BaSrCoWO6 in R3m; hybrid DFT (HSE06); calculated E_g (direct): 3.46 eV; calculated E_g^SOC: 3.17 eV
Mg2SeBr2 in R-3m; hybrid DFT (HSE06); calculated E_g (direct): 4.25 eV; calculated E_g^SOC: 3.87 eV; calculated smallest same-k valence-to-conduction gap with SOC: 4.10 eV
RbNaHfS3 in C2/c; hybrid DFT (HSE06); calculated E_g (direct): 3.23 eV; calculated E_g^SOC: 3.11 eV; calculated smallest same-k valence-to-conduction gap with SOC: 3.23 eV
CsGd2CuTe4 in C2/m; r²SCAN+rVV10; calculated E_g (direct): 0.54 eV; calculated E_g^SOC: 0.45 eV
MnMoF5 in C2/c; hybrid DFT (HSE06); calculated E_g (direct): 3.82 eV
cesium silver antimony bromide double perovskite; r²SCAN+rVV10; calculated E_g (direct): 2.19 eV; calculated E_g^SOC: 1.01 eV; vs measured: band gap = 1.64 eV (double perovskite, indirect)
Ba2(H2PO3)2(C2O4) in C2/c; hybrid DFT (HSE06); calculated E_g (direct): 5.48 eV; calculated E_g^SOC: 5.42 eV
LaOF in F-43m; hybrid DFT (HSE06); calculated E_g (direct): 6.72 eV; calculated E_g^SOC: 6.67 eV
BaCaAuBi in F-43m; r²SCAN+rVV10; calculated E_g (direct): 1.01 eV; calculated E_g^SOC: 0.43 eV
Fe2RhBr8 in Cm; hybrid DFT (HSE06); calculated E_g (direct): 1.56 eV
YbSi2O2N2 in P1; DFT (r2SCAN); calculated E_g (direct): 0.24 eV; calculated E_g^SOC: 0.00 eV
Ba3Ga2Te6 in C2/c; r²SCAN+rVV10; calculated E_g (direct): 1.44 eV; calculated E_g^SOC: 1.29 eV
SrAg2SnBr6 in R-3; r²SCAN+rVV10; calculated E_g (direct): 3.13 eV; calculated E_g^SOC: 2.97 eV
CsTlPuSe3 in P2_1/m; hybrid DFT (HSE06); calculated E_g (direct): 0.97 eV
Rb5LiNiSi2O8 in C2/c; r²SCAN+U; calculated E_g (direct): 2.93 eV
6H-CdI2 in P3m1; GW (G0W0 from r²SCAN); calculated E_g (direct): 3.95 eV; quasi-particle pole strength at the valence band top: 0.78; QP weight at the CBM: 0.81; calculated E_g^SOC: 3.44 eV; calculated smallest same-k valence-to-conduction gap with SOC: 3.63 eV; vs measured: CdI2 (P63mc): smallest direct gap = 3.8 eV (at an unstated temperature, by optical reflectivity, on a single crystal); CdI2 (phase not stated): band gap = 3.5 eV
FrGeF5 in Imma; hybrid DFT (HSE06); calculated E_g (direct): 7.76 eV; calculated E_g^SOC: 7.33 eV; calculated smallest same-k valence-to-conduction gap with SOC: 7.43 eV
Cs2AmCl4 in I4/mmm; hybrid DFT (HSE06); calculated E_g (direct): 2.05 eV
Na3Bi3PaSe8 in R-3m; hybrid DFT (HSE06); calculated E_g (direct): 1.52 eV
KLiZrO3 in Cmcm; DFT (r2SCAN); calculated E_g (direct): 4.49 eV
KGd2CuMo4O16 in C2/c; hybrid DFT (HSE06); calculated E_g (direct): 2.11 eV
TlBiPa2O8 in I-4; DFT (r2SCAN); calculated E_g (direct): 2.48 eV; calculated E_g^SOC: 1.70 eV
LiAgGaF5 in C2/c; hybrid DFT (HSE06); calculated E_g (direct): 4.64 eV; calculated E_g^SOC: 4.54 eV; calculated smallest same-k valence-to-conduction gap with SOC: 4.54 eV
SrVH2O in I4/mcm; hybrid DFT (HSE06); calculated E_g (direct): 3.14 eV